When C$_{42}$H$_{24}$N$_{16}$Te$_2$ (P$\bar{1}$) is calculated with HSE06+D3(BJ) (remark: doubtful: the cell isn't fully relaxed), the calculated band gap is 0.09 eV.
We ran r2SCAN on tetragonal Mn2PtNiN (#123) (under an applied pressure of 10 GPa) and found that its calculated band gap is 0.00 eV.
When HfTe$_6$VZr (Cm) is calculated with HSE06, the calculated band gap is 0.00 eV.
We ran WC on Bi$_2$Ir$_2$O$_7$ pyrochlore ((111)-plane biaxial strain: -0.75%) and found that its calculated band gap is 0.00 eV. In experiments on unstrained Bi2Ir2O7 (Fd-3m), the band gap is 0 eV (a metal, no gap).